When anatase TiO2 in I41/amd (-1.6% biaxial strain in the (001) plane) is calculated with DFT (PBEsol) (remark: without LO-TO splitting), the highest Γ-point phonon frequency is 659 cm^-1. In the lab, unstrained TiO2 (anatase, I41/amd) shows a highest zone-centre phonon of 639 cm⁻¹ (powder, Raman). When HgMg2P2 in P3m1 is calculated with WC (remark: doubtful: the gap is so narrow that the bands may be inverted), the electron band mass is 0.21 m0.